1. ordered Cd0.5Zn0.5S [I-4m2], substitutional aluminum on the zinc site, 1/8 substitution: GGA-PBEsol theoretical largest energy gap near the Fermi level 1.266 eV, theoretical energy gap between occupied and unoccupied states 0.000 eV
2. lithium peroxide [C2/m]: RS-DDH theoretical largest energy gap near the Fermi level 7.115 eV, theoretical energy gap between occupied and unoccupied states 7.115 eV [experiment: LiO (P63/mmc): optical gap = 3.0 eV (powder, 295 K, UV/Vis diffuse reflectance)]